With GGA-PBE, we obtain for ordered ZnSe0.5Te0.5 [R3m, rhombohedral] (remark: without LO-TO splitting) a maximum zone-center phonon frequency (no LO-TO splitting) of 204 1/cm.
Calculations on CoFe [Cm, monoclinic] (+2.4% uniaxial strain along [100], other dimensions held) with GGA-PBEsol yield a mean nearest-neighbor separation of 2.418 Å, a min. Fe–1NN distance of 2.412 Å and a longest center-to-vertex distance in the Fe coordination polyhedron of 2.464 Å.
Measurements on K2PtC2 (P-3m1) find a highest zone-centre phonon of 1840 cm⁻¹ (powder, Raman). With GGA-PBEsol, we obtain for K2PtC2 [P-3m1, trigonal] (remark: without LO-TO splitting) a maximum zone-center phonon frequency (no LO-TO splitting) of 1795 1/cm.
With r2SCAN+D4, we obtain for ordered Ga0.5Al0.5Sb [R3m, rhombohedral] a volume per atom of 28.8 Å³/atom.
With CHGNet 0.3.0 (machine-learned potential), we obtain for K4ZrCO6 [Imm2] (remark: without LO-TO splitting) a maximum zone-center phonon frequency (no LO-TO splitting) of 1367 1/cm.
With RPBE, we obtain for ordered Hf0.25Zr0.75N [P4/mmm, tetragonal] (-1.2% biaxial strain in the (001) plane) a N(E_F) of 0.300 states/eV per atom.
Calculations on AgSbOS [P3m1] with GGA-PBEsol yield a heat of formation of -0.24 eV atom⁻¹.
Experiment gives PbTe (Fm-3m) a longitudinal speed of sound of 2910 m/s (rock-salt, ultrasonic), a transverse speed of sound of 1600 m/s (NaCl type) and a Debye temperature of 125 K (cubic, single crystal). Calculations on rock-salt lead telluride with SevenNet-0 (machine-learned potential) yield a polycrystalline longitudinal elastic wave velocity v_l of 2.902 km/s, a S-wave velocity of the polycrystalline material of 1.651 km/s and a Debye temperature (elastic) of 166.4 K.
Calculations on D022 tantalum trialuminide (at 8 GPa) with GGA-PBEsol yield a ρλ along the c-axis of 42.81 10⁻¹⁶ Ω m².
With rigid-ion Morse (force field), we obtain for Sr7CaSn8O24 [Pm-3m, cubic] a lowest q = 0 optical phonon frequency ν_opt (minus sign if imaginary) of -121.8 1/cm.
With GGA-PBE, we obtain for GeSc2Se2Te2 [I-4m2, tetragonal] (remark: doubtful: the gap is so narrow that the bands may be crossed or inverted) a theoretical lowest direct band-gap energy E_dir of 0.242 eV.
Calculations on GaSb3Se3Te3 [P3m1] with PBE+D3(BJ) yield a volume per atom of 29.0 Å³/atom.
Calculations on FeCoPd4 [Pnma, orthorhombic] with GGA-PBE yield an a of 10.84 Å, a lattice constant b of 3.878 Å and a unit cell dimension c of 8.109 Å.
With HSE, we obtain for KSr2AsCl2 [P-6m2, hexagonal] a theoretical lowest direct band-gap energy E_dir of 1.208 eV.
Calculations on YSc4GaN6 [P4mm, tetragonal] (at 6 GPa) with GGA-PBEsol yield a volume per atom of 11.3 Å³/atom.
With GGA-PBE, we obtain for an atomically thin sheet of NbReS4 a conduction band minimum below the vacuum level of 4.49 eV.